First-principles data

r²SCAN+rVV10 gives baddeleyite (zirconium dioxide) a calculated band gap of 4.15 eV. Measurements on it find a band gap of 5.3 eV.